When Rb2SeCl6 (Fm-3m) is calculated with DD-PBE0, the calculated min. direct gap is 4.467 eV.

When Zn<sub>2</sub>TiSnO<sub>6</sub> (R3) is calculated with GW (G₀W₀@PBEsol), the calculated min. direct gap is 4.473 eV.

In the lab, Cd0.25Zn0.75O (alloy, P63mc) shows a band gap of 2.46 eV (film, near-band-edge luminescence). When ordered Cd<sub>0.25</sub>Zn<sub>0.75</sub>O (R3m) (at 3 GPa) is calculated with DD-r²SCANH, the calculated min. direct gap is 2.132 eV.

In the lab, unstrained MoTe2 (P63/mmc) shows a smallest direct gap of 1.06 eV (spectroscopic ellipsometry). We ran rMS-RPBEl on 2H-MoTe<sub>2</sub> (P6<sub>3</sub>/mmc) (uniaxially strained by +2% along [11-20], zero transverse strain) and found that its calculated min. direct gap is 0.943 eV.

We ran optB88-vdW on In<sub>2</sub>Ga<sub>2</sub>S<sub>3</sub>Se (Cm) ((100) biaxial strain, ε<sub>∥</sub> = +3%, ε<sub>⊥</sub> = 0) and found that its calculated min. direct gap is 0.438 eV.

We ran optB88-vdW on BaMg2SeS2 (Immm) and found that its calculated min. direct gap is 1.872 eV.

We ran GW (G₀W₀@r²SCAN) on Ba<sub>2</sub>CuO<sub>2</sub>I (R-3m) and found that its calculated min. direct gap is 3.409 eV.

We ran HSE03 on Sc<sub>3</sub>AsS<sub>2</sub>Se<sub>4</sub> (Cm) and found that its calculated min. direct gap is 1.499 eV.

We ran HSE on NaHf2N3 (P-3m1) (+1% biaxial strain in the (0001) plane) and found that its calculated min. direct gap is 3.652 eV, its E(ε) − E(0) is 3.871 meV/atom and its mean biaxial stress (tension positive) is 4.833 GPa.

We ran rMGGAC on Hg<sub>3</sub>Se<sub>2</sub>Te (Imm2) and found that its calculated min. direct gap is 0.218 eV.

We ran r²SCAN on Cu<sub>2</sub>TiF<sub>6</sub> (P-31m) and found that its calculated min. direct gap is 0.925 eV.

When LiTiRhSi (F-43m) is calculated with DFT-LDA, the calculated min. direct gap is 1.584 eV.

We ran HSEsol on AgZn<sub>2</sub>AlTe<sub>4</sub> (I-42m) (at 1.5 GPa) and found that its calculated min. direct gap is 2.152 eV.

When ZnAlPS (R3m) ((10-10) biaxial strain, ε<sub>∥</sub> = +2%, ε<sub>⊥</sub> = 0) is calculated with TASK, the calculated min. direct gap is 3.336 eV.

We ran DFT-LDA on RbY<sub>2</sub>TlSe<sub>4</sub> (P-6m2) and found that its calculated min. direct gap is 2.314 eV.

In experiments on TeO2 (alpha-TeO2 (paratellurite), P41212), the smallest direct gap is 3.79 eV (powder, diffuse reflectance spectroscopy). We ran HSE on gamma-TeO<sub>2</sub> (P2<sub>1</sub>2<sub>1</sub>2<sub>1</sub>) and found that its calculated min. direct gap is 4.471 eV.

We ran HSE on CaPbO3 (R-3) (on the lattice of CaSnO3) and found that its calculated min. direct gap is 3.681 eV.

When ordered Sn<sub>0.5</sub>Ge<sub>0.25</sub>Si<sub>0.25</sub> (P-4m2) (at 8 GPa) is calculated with HSE, the calculated min. direct gap is 0.908 eV.

We ran DFT-LDA on Cd2SnSiP4 (I-4) and found that its calculated min. direct gap is 0.957 eV.

We ran DD-r²SCANH on K<sub>2</sub>PtS<sub>2</sub> (Cmc2<sub>1</sub>) (at 2 GPa) and found that its calculated min. direct gap is 3.481 eV.

When ScIn<sub>2</sub>AlN<sub>4</sub> (R-3m) (at 2 GPa) is calculated with HSE, the calculated min. direct gap is 2.998 eV.

When Y<sub>2</sub>SSeH<sub>2</sub> (P-3m1) is calculated with QSGW, the calculated min. direct gap is 3.300 eV.

When KRhO<sub>2</sub> (R-3m) is calculated with HSE, the calculated min. direct gap is 3.571 eV.

When ordered Mg<sub>0.5</sub>Cd<sub>0.5</sub>S (R3m) (+1% strain applied along the [0001] axis) is calculated with HSE, the calculated min. direct gap is 2.930 eV.

When NaBi<sub>2</sub>TaO<sub>6</sub> (R3) ((10-10) in-plane biaxial strain of +3%) is calculated with HSE, the calculated min. direct gap is 4.288 eV.

We ran DD-r²SCANH on CdZn4S4Se (I-4m2) and found that its calculated min. direct gap is 3.221 eV.

When HfZr<sub>2</sub>TiO<sub>8</sub> (Pm) ((001) in-plane biaxial strain of +2%) is calculated with DFT-LDA, the calculated min. direct gap is 3.313 eV.

When AlNbO<sub>4</sub> (Pnc2) (+2.4% strain applied along the [100] axis) is calculated with HSE, the calculated min. direct gap is 4.915 eV, the E(ε) − E(0) is 5.983 meV/atom and the σ (uniaxial, tension positive) is 7.996 GPa.

When In<sub>4</sub>Ga<sub>2</sub>P<sub>3</sub>As<sub>3</sub> (P3m1) (at 1 GPa) is calculated with GW (G₀W₀@HSE06), the calculated min. direct gap is 1.068 eV.

We ran revPBE0 on NbRuAs (F-43m) (in the unit cell of NbRuSb) and found that its calculated min. direct gap is 2.787 eV.

We ran rVV10 on H<sub>2</sub>ScBr<sub>5</sub> (P1) and found that its calculated min. direct gap is 2.780 eV.

In the lab, SnSe (Pnma) shows a smallest direct gap of 1.3 eV. We ran HSE on SnSe (P63mc) and found that its calculated min. direct gap is 0.292 eV.